Calculated properties

compound	space group	case	functional	remark	result	lab value
tetragonal CdCrHf2	P4/mmm	-	r2SCAN+rVV10	-	volume 18.6 Å³ per atom	-
orthorhombic Hf3Ir2Ru4Zr3	Pmma	2 + 2 superlattice	v2-sregTM	-	near-Fermi-level density of states (DOS, window half-width ≈ 0.4 eV) 0.505 states/eV per atom	-
AgAu6In	P-6m2	-	r2SCAN+D3(BJ)	doubtful: the k-mesh, or the interpolation on it, may be too coarse	near-Fermi-level density of states (DOS, window half-width ≈ 0.4 eV) 0.255 states/eV per atom	-
tetragonal Fe6GeSi	P-4m2	2 + 2 superlattice	r2SCAN meta-GGA	-	volume 12.0 Å³ per atom	-
tetragonal O4RuW	P-42_1m	2 + 2 superlattice	PBEsol+DMFT	-	calculated band gap 0.57 eV	-
Ti2RuIr	Fm-3m	-	r2SCAN meta-GGA	-	formation enthalpy -0.87 eV atom⁻¹	-
monoclinic AlGaN4Sc2	Pm	3 + 3 superlattice	HSE06 hybrid DFT	-	threshold energy for strong absorption (10 per micrometer) 4.840 eV; reflectance at 589 nm 17.81 %; optical constant n at 589 nm 2.461; extinction coefficient k at 589 nm 0.000; optical constant n at 193 nm 3.214; extinction coefficient k at 193 nm 1.730	-
tetragonal InMg2Rh3	P4/mmm	-	r2SCAN meta-GGA	-	near-Fermi-level density of states (DOS, window half-width ≈ 0.4 eV) 0.441 states/eV per atom	-
orthorhombic Al2PdPtY4	Pmm2	1 + 1 superlattice	r2SCAN meta-GGA	-	average distance between Pd and its 2 nearest neighbours 2.683 angstrom	-
tetragonal CdCo2In2MgNi2	P-4m2	1 + 1 superlattice	DFT (PBEsol)	-	mass per unit volume 8.749 g cm⁻³; average nearest-neighbour interatomic distance 2.640 angstrom; lattice parameter a 4.308 angstrom; lattice constant c 6.152 angstrom; average distance between Mg and its 8 nearest neighbours 2.636 angstrom; average distance between Cd and its 8 nearest neighbours 2.658 angstrom	-
monoclinic B2TiV	C2/m	2 + 2 superlattice	PET-OMAD-S (machine-learned potential)	-	volume 9.6 Å³ per atom	-
orthorhombic CoFeMn	Cmmm	1 + 1 superlattice	DFT (PBEsol)	-	average distance between Co and its 8 nearest neighbours 2.415 angstrom	-
tetragonal SnTi6Zn	P4/mmm	2 + 2 superlattice	TM	-	near-Fermi-level density of states (DOS, window half-width ≈ 0.4 eV) 1.316 states/eV per atom	-
Zr2TaBi	P4/mmm	-	OFR2	-	volume 21.5 Å³ per atom	-
PNBrCl	Cm	2 + 2 superlattice	PBEsol+D3(BJ)	doubtful	me* 3.19 mₑ	-
B2 CoFe	Pm-3m	-	DFT (PBEsol)	-	lattice parameter a 2.800 angstrom; mass per unit volume 8.685 g cm⁻³; average nearest-neighbour interatomic distance 2.425 angstrom; average distance between Co and its 8 nearest neighbours 2.425 angstrom	a = 2.857 Å (diffraction), density 8.23 g/cm³ (wairauite, calculated from X-ray cell)
tetragonal Mn3RhTi2Zr2	P4mm	2 + 2 superlattice	r2SCAN meta-GGA	doubtful	net magnetization 0.64 μB/atom	-
tetragonal CuEuFSe	P4/nmm	-	DFT (PBEsol)	-	near-Fermi-level density of states (DOS, window half-width ≈ 0.4 eV) 1.844 states/eV per atom; spin polarisation near the Fermi level 99.61 %; largest single-site spin moment (m_max) 6.625 μ_B	-
L12 Co3V	-	-	r2SCAN meta-GGA	-	near-Fermi-level density of states (DOS, window half-width ≈ 0.4 eV) 0.815 states/eV per atom	-
VCrPt2	P4/mmm	2 + 2 superlattice	MACE-MPA-0 (machine-learned potential)	-	formation enthalpy -0.36 eV atom⁻¹	-
SrMg2Cu	Cmcm	-	r2SCAN meta-GGA	-	formation enthalpy -0.09 eV atom⁻¹	-
trigonal Co2NiRu3	P3m1	-	DFT (PBEsol)	-	volume 12.1 Å³ per atom	-
orthorhombic HfRuSc	Pmma	2 + 2 superlattice	PET-OMAD-S (machine-learned potential)	-	incompressibility 107 GPa	-
TaRu	P4/nmm	-	RPA@r2SCAN	-	formation enthalpy -0.18 eV atom⁻¹	-